Simulation summary

La2CoAlO6 [R-3], (11-20) surface, 5.4 Å film
functional: r2SCAN+rVV10
largest spin moment on one atom: 2.906 μB

IrCoGe2 [Fm-3m]
functional: BEEF-vdW
largest spin moment on one atom: 1.236 μB

MoI3 [Pmmn], Te substituting for I (site 2 of 4), 1 in 24
functional: rVV10
remark: doubtful: this method may have relaxed the cell to another structure than the given one
largest spin moment on one atom: 1.836 μB

cubic CuRh2O4
functional: HSE06
largest spin moment on one atom: 0.736 μB
lab value: CuRh2O4 (I41/amd): ordered moment 0.56 μB (for Cu, reduced by quantum fluctuations, at 4 K, by neutron diffraction, on a powder)